DFT results

* Li2PdSn (Fm-3m): r2SCAN+rVV10 shear modulus G 23.6 GPa, modulus of elasticity 63.4 GPa
* NiGeTeO$_6$ (#102): r2SCAN+U+rVV10 shear modulus G 111 GPa, modulus of elasticity 285 GPa
* CeB$_4$ (cerium tetraboride) (#127): r2SCAN+rVV10 shear modulus G 178 GPa, modulus of elasticity 404 GPa
* gamma-germanium telluride: r2SCAN+rVV10 shear modulus G 32 GPa, modulus of elasticity 70 GPa [lab value: GeTe (R3m): shear modulus 20 GPa (resonant ultrasound spectroscopy at room temperature), Young's modulus 50.9 GPa (resonant ultrasound spectroscopy at room temperature)]
* BiRb$_3$Br$_6$ (#62): r2SCAN+rVV10 shear modulus G 7 GPa, modulus of elasticity 19 GPa
* CoTi7(CO3)16 (P-1): DFT (r2SCAN) shear modulus G 27 GPa, modulus of elasticity 64 GPa
* SnLa$_2$S$_5$ (#55): DFT (PBEsol) shear modulus G 40 GPa, modulus of elasticity 104 GPa
* CaAlSiO4F (C2/c): DFT (r2SCAN) shear modulus G 83 GPa, modulus of elasticity 207 GPa
* CuHfGe (#139): DFT (PBEsol) shear modulus G 87 GPa, modulus of elasticity 220 GPa
* Fe$_8$Mn (#69): DFT (r2SCAN) shear modulus G 53 GPa, modulus of elasticity 140 GPa
* Pd$_2$Ca$_5$Sb (#140): DFT (r2SCAN) shear modulus G 19 GPa, modulus of elasticity 50 GPa
* Ba$_5$O$_4$ (#87): DFT (r2SCAN) shear modulus G 28 GPa, modulus of elasticity 72 GPa